Rb2Co(SO4)2·6H2O (P21/c): theory against experiment

Volume: calculated: r²SCAN+U 11 Å³/atom | measured: 11.07 Å³/atom (293 K, diffraction)
Density: calculated: r²SCAN+U 2.58 g/cm³ | measured: 2.56 g/cm³ (monoclinic, 288 K)